Simulation summary

TiSiC$_{2}$ (P6$_{3}$mc, No. 186) by DFT-PBEsol → formation energy -0.1 eV per atom
alpha-Sn (Fd$\bar{3}$m, No. 227) by optB86b-vdW → volume 36 Å³ per atom; vs lab value: volume 34.19 Å³/atom (diffraction)
tantalum telluride Ta$_{2}$Te$_{5}$ (I4/mmm, No. 139) by DFT-PBE → density 4.706 g/cm³, mean distance to the nearest neighbour 2.649 Å, lattice constant a 7.396 Å, lattice constant c 12.90 Å, mean distance from the Te site to its 2 nearest neighbours 2.671 Å
chromium silicide CrSi$_{2}$ (P6$_{4}$22, No. 181), +2.4% uniaxial strain along [0001] by DFT-r2SCAN → electron effective mass 0.88 electron masses; vs lab value: unstrained CrSi2 (C40, P6222): electron mass 12 m_e (density-of-states)
MnFeNi$_{6}$ intermetallic (Cmmm, No. 65) by DFT-PBEsol → longest distance from Mn to its first shell of neighbours 2.492 Å
hafnium tantalum niobium nitride HfTaNbN$_{3}$ (Imm2, No. 44) by PET-OMat-S (machine-learned potential) → volume 11 Å³ per atom
lithium tantalum niobium oxide Li$_{2}$TaNbO$_{6}$ (R$\bar{3}$, No. 148), -3.6% uniaxial strain along [0001] by DFT-PBEsol → lattice constant a 5.228 Å, lattice constant c 13.23 Å, density 6.103 g/cm³, mean distance to the nearest neighbour 1.977 Å, shortest distance from Ta to its first shell of neighbours 1.976 Å, longest distance from Ta to its first shell of neighbours 1.976 Å
aluminum tantalum oxide AlTaO$_{4}$ (Pbcn, No. 60) by DFT-PBEsol (remark: doubtful) → hole mass (harmonic mean over directions) 1.458 m_e
NbMoGe2Si2 (Pm), +0.75% biaxial strain in the (001) plane by PET-OMat-S (machine-learned potential) → energy relative to the unstrained cell 1.699 meV/atom, mean in-plane stress, positive in tension 2.249 GPa
RuHfBa2O6 (P4/mmm, tetragonal), (001) in-plane biaxial strain of +0.8% by DFT-r2SCAN (remark: not the ground state) → calculated band gap 0.0 eV
β-cristobalite SiO$_{2}$ (I$\bar{4}$2d, No. 122) by revPBE+D3(BJ) → volume 14 Å³ per atom; vs lab value: SiO2 (P3121): volume 12.58 Å³/atom (diffraction)
molybdenum selenide MoSe$_{2}$, 2D form, +2.4% uniaxial strain in its plane, at right angles to a shortest lattice vector, other dimensions held by DFT-PBE → electron effective mass 0.50 electron masses
cadmium beryllium germanide CdBe$_{2}$Ge$_{2}$ (P4/nmm, No. 129) by WC → formation energy 0.2 eV per atom
Ir2GaPb (P-6m2) by DFT-PBE → formation energy 0.1 eV per atom
AuCu$_{3}$Sn$_{4}$ intermetallic (P2/m, No. 10), +3% uniaxial strain along [100] by PW91 → calculated band gap 0.0 eV
InGaSSe (R3m), -1.5% uniaxial strain along [11-20] by r2SCAN+rVV10 → hole mass (harmonic mean over directions) 0.337 m_e
hafnium silicide HfSi$_{2}$ (P6$_{4}$22, No. 181) by DFT-PBE → elastic constant C33 367.9 GPa, elastic constant C44 80.60 GPa
alpha-CsSnBr$_{3}$, +2.4% biaxial strain in the (111) plane by GW (G0W0@PBE) → calculated smallest direct gap 0.802 eV
LiAsVO4 (Cmcm, #63) by DFT-r2SCAN → magnetic moment 0.0 μB per atom
MnNi3F8 (P2/m), -2.4% biaxial strain in the (001) plane by LAK → calculated band gap 2.0 eV
scheelite-type SrMoO4 (I41/a), +1.5% shear strain between [001] and [110] by r2SCAN+rVV10 → energy relative to the unstrained cell 0.383 meV/atom, shear stress 0.569 GPa
WSSe (P$\bar{6}$m2, No. 187), +4.5% biaxial strain in the (0001) plane, other dimensions held by PBE0@PBE → calculated smallest direct gap 2.063 eV; vs lab value: WSSe (alloy, P63/mmc): optical gap 1.77 eV (1 layer, micro-photoluminescence peak)
rutile MoO$_{2}$ by DFT-PBE → volume 12 Å³ per atom; vs lab value: volume 11.02 Å³/atom (diffraction)
zinc-blende HgSe (F-43m), +2.4% biaxial strain in the (111) plane, other dimensions held by PET-MAD-S 1.6 (machine-learned potential) → lowest optical phonon at the zone centre (negative if imaginary) 95.39 cm⁻¹
Tm2CrC2 (Pnma) by DFT-PBE → volume 15 Å³ per atom
tantalum tungsten molybdenum phosphide TaWMoP$_{3}$ (R3, No. 146) by DFT-PBE → formation energy -0.7 eV per atom
Y2Re2AlSb (Amm2) by DFT-PBEsol → volume 20 Å³ per atom
Ru$_{4}$IrCu$_{3}$Al$_{6}$ intermetallic (Amm2, No. 38), +4.5% shear strain between [001] and [010] by DFT-r2SCAN → calculated band gap 0.0 eV
tin hafnium oxide SnHfO$_{4}$ (Cmmm, No. 65) by rev-vdW-DF2 (remark: without LO-TO splitting) → highest zone-center phonon 730 cm⁻¹
Zr2Rh4AlPb (R-3m) by DFT (LDA) (remark: doubtful: it includes the strain energy of another functional's geometry) → formation energy -0.7 eV per atom
CoCu$_{2}$Ga intermetallic (P4mm, No. 99) by DFT-PBEsol → formation energy 0.0 eV per atom
ilmenite-type MgGeO3 (R-3), +1.5% uniaxial strain along [11-20] by DFT (LDA) → mean transverse strain -0.398 %